Calculated properties

rutile GeO$_{2}$, [001]–[110] shear strain: +4.5% | SOGGA11 | calculated E$_{g}$^dir: 2.138 eV [experimental value: unstrained GeO2 (rutile, P42/mnm): band gap = 4.68 eV (10 K, optical absorption)]
fluorite-type SrCl$_{2}$ in Fm$\bar{3}$m | DFT-LDA | average volume per atom: 26.4 Å^3/atom [experimental value: volume = 28.23 Å³/atom (diffraction)]
Cs$_{2}$AsCl$_{5}$ in I4mm | r2SCAN meta-GGA | enthalpy of formation: -1.60 eV atom⁻¹
Ga$_{3}$AlPAs$_{3}$ in Pmm2, (001) in-plane biaxial strain of +3%, no out-of-plane cell relaxation | DD-r2SCANH | calculated E$_{g}$^dir: 1.454 eV
Hf$_{3}$TaS$_{6}$Se$_{2}$ in C2/m | HSE06+D3(BJ) | calculated band-gap energy: 0.00 eV
AgAl$_{5}$ in Pmmm | SCAN | average volume per atom: 16.2 Å^3/atom
BaPbF$_{6}$ in R$\bar{3}$m | optB86b-vdW (remark: doubtful: it includes the strain energy of another functional's geometry) | enthalpy of formation: -2.83 eV atom⁻¹
Ge2TeS2 in Cc | r2SCAN meta-GGA | reciprocal of the direction-averaged inverse hole effective mass: 1.280 mₑ | Voigt–Reuss–Hill shear modulus: 4.79 GPa | VRH Young's modulus: 11.86 GPa | Hill-averaged Poisson ratio: 0.237 | isotropic aggregate V$_{P}$: 2.101 km/s | polycrystalline transverse sound velocity: 1.233 km/s
SrRhSi in P4/nmm | GGA-PBEsol | average volume per atom: 23.4 Å^3/atom
NiSi in P4/nmm | HSE06 hybrid DFT | calculated band-gap energy: 0.00 eV [experimental value: NiSi (Pnma): band gap = 0 eV (metallic, no gap)]
RuIrAu$_{2}$ in I$\bar{4}$m2 | PBEsol+DMFT | max. long-lived d moment (PM state): 0.389 μ_B | maximum instantaneous local moment of a d shell: 1.623 μ_B
NiCuIn$_{4}$ in P4/mmm | SevenNet-0 (machine-learned potential) | enthalpy of formation: -0.10 eV atom⁻¹
ordered Sr$_{0.5}$Ca$_{0.5}$Sb$_{2}$ in P$\bar{1}$, -0.5% (001) biaxial strain | GGA-PBEsol | average volume per atom: 28.7 Å^3/atom
HfSiGe$_{2}$O$_{8}$ in Cmm2 | GGA-PBEsol | K$_{0}$: 237 GPa
Ag$_{2}$Ni$_{3}$In in R$\bar{3}$m | r2SCAN meta-GGA | crystallographic density D$_{x}$: 9.608 g cm⁻³ | mean distance to the closest neighbouring atom: 2.587 Å | unit-cell parameter a: 4.865 Å | c lattice constant: 12.81 Å | mean bond length between the Ag site and its 16 nearest neighbours: 2.962 Å
Mg2Hg2SeTe3 in P-4m2 | DFT-LDA | enthalpy of formation: -0.48 eV atom⁻¹
BaS$_{3}$ in Aea2, under uniaxial strain of -1.2% in the [010] direction | GGA-PBEsol | wavenumber of the lowest-lying optical phonon at the Brillouin zone centre (negative if imaginary): 45.74 cm-1
CoCuPd$_{8}$ in Cmmm, external pressure of 9 GPa | r2SCAN meta-GGA | longest Pd–X distance (X = first-shell neighbor): 2.749 Å | volume strain ε$_{V}$: -4.324 %
V$_{6}$RhPd in Pm$\bar{3}$ | SevenNet-0 (machine-learned potential) | wavenumber of the lowest-lying optical phonon at the Brillouin zone centre (negative if imaginary): 116.7 cm-1
CsRbZn$_{2}$Sb$_{2}$ in P$\bar{3}$m1 | Hartree-Fock | calculated E$_{g}$^dir: 6.135 eV
MgHg$_{2}$ZnTe$_{4}$ in R3m | r2SCAN+D3(BJ)-ATM | reciprocal of the direction-averaged inverse hole effective mass: 0.131 mₑ
TiWNiAl in F$\bar{4}$3m | HSE06 hybrid DFT | calculated band-gap energy: 0.00 eV
ferroelectric LiNbO$_{3}$ in R3c, +0.5% (0001) biaxial strain | r2SCAN meta-GGA (remark: without LO-TO splitting) | highest Γ-point phonon frequency: 887 cm-1 [experimental value: unstrained LiNbO3 (R-3): highest zone-centre phonon = 738 cm⁻¹ (powder, Raman scattering)]
rock-salt BaO, external pressure of 2 GPa | LC-ωPBE | calculated E$_{g}$^dir: 8.393 eV [experimental value: BaO (NaCl type, Fm-3m) at ambient pressure: smallest direct gap = 3.98 eV (single crystal, 2 K, direct gap at X point)]
La$_{2}$AgAu in R3m | PET-MAD-S 1.6 (machine-learned potential) | average volume per atom: 30.3 Å^3/atom
PtCl3I in C2/m, -1.2% biaxial strain in the (001) plane | rVV10 | average volume per atom: 25.3 Å^3/atom
ScY$_{2}$AlO$_{6}$ in C2/m | r2SCAN+D3(BJ)-ATM | enthalpy of formation: -3.74 eV atom⁻¹
K$_{2}$VI$_{3}$F in Immm | AM05 | average volume per atom: 31.7 Å^3/atom
TiNiCuAl in P$\bar{6}$m2 | SevenNet-l3i5 (machine-learned potential) | wavenumber of the lowest-lying optical phonon at the Brillouin zone centre (negative if imaginary): 95.86 cm-1
Mg$_{5}$ZnTe$_{6}$ in P$\bar{3}$1m, under uniaxial strain of +1% in the [0001] direction | LDA (VWN) | calculated band-gap energy: 0.00 eV
CuInSnS4 in I-4 | DFT-LDA | average volume per atom: 22.1 Å^3/atom
Y$_{2}$AlInO$_{6}$ in Cm | HSE06 hybrid DFT | wavenumber of the lowest-lying optical phonon at the Brillouin zone centre (negative if imaginary): 86.30 cm-1